compound & symmetry & functional & heat of formation [eV per atom] & lab value \\
\hline
SnTc2U & Fm-3m, cubic & r2SCAN & -0.1 & - \\
BiNaKSbSe4 & C2, monoclinic & r²SCAN+rVV10 & -0.8 & - \\
Mg2P2Se6 & R-3, rhombohedral & rev-vdW-DF2 & -0.6 & - \\
3R-TaS2 & R3m, rhombohedral & rev-vdW-DF2 & -1.1 & TaS2 (P63/mmc): formation enthalpy = -354 kJ/mol (powder, Kubaschewski's thermochemical tables) \\
Ni2GeAs & P-6m2, hexagonal & r2SCAN & -0.3 & - \\
rock salt PaAs & - & r2SCAN & -1.2 & - \\
SnZrO3 & Pnma, orthorhombic & r²SCAN+rVV10 & -2.7 & - \\
Pt5Pr4Sr & Cmcm, orthorhombic & r²SCAN+rVV10 & -1.1 & - \\
RhRb2H5 & P4/mmm, tetragonal & r2SCAN & -0.3 & - \\
ZrCBr & C2/m, monoclinic & r²SCAN+rVV10 & -1.1 & - \\
GaAl7 & P4/mmm & r2SCAN & 0.0 & - \\
InSeCl & Cm, monoclinic & HSE06+D3 & -0.9 & - \\
antiperovskite PbSr3O & Pm-3m, cubic & r²SCAN+rVV10 & -1.7 & - \\
GaDyO3 & P63cm, hexagonal & r2SCAN & -3.0 & - \\
Ge2ON2 & Cmc21, orthorhombic & r2SCAN & -0.7 & - \\
Pd2TbP2 & P4/nmm, tetragonal & r2SCAN & -1.0 & - \\
LiAgF4 & C2/c & HSE06 & -1.7 & - \\
Bi2DyO4Br & P4/mmm, tetragonal & r2SCAN & -2.2 & - \\
Y2CO & R-3m, rhombohedral & r2SCAN & -1.9 & - \\
Ag3TlS2 & C2/m, monoclinic & r2SCAN & -0.2 & Ag3TlS2 (phase not stated): formation enthalpy = -128.4 kJ/mol (298 K, EMF) \\
Pb2TlAuBa & I4mm, tetragonal & r2SCAN & -0.5 & - \\
InCdCl3 & R3m, rhombohedral & r²SCAN+rVV10 & -1.2 & - \\
PbBiAs & P3m1 & r²SCAN+rVV10 & -0.1 & - \\
Li4CaSb2 & P63/mmc & r2SCAN & -0.8 & - \\
SnK2Br6 & P21/c, monoclinic & r²SCAN+rVV10 & -1.4 & formation enthalpy = -1214 kJ/mol (at 298 K, by solution calorimetry) \\
ZnCs2SiTe4 & P2/c, monoclinic & r²SCAN+rVV10 & -0.8 & - \\
Na3H3TeSe2 & P3m1, trigonal & r²SCAN+rVV10 & -0.6 & - \\
SrSi2B2O8 & P-3 & r2SCAN & -3.0 & - \\
K2Pd3S4 & Fddd & r2SCAN & -0.8 & - \\
ULi4O5 & I4/m, tetragonal & HSE06 & -2.6 & formation enthalpy = -2639.4 kJ/mol, or -2.7356 eV/atom (298.15 K, solution calorimetry) \\
SrAlTcO6 & P312 & r2SCAN & -2.4 & - \\
Pt5SiSb & P4/mmm, tetragonal & r2SCAN & -0.4 & - \\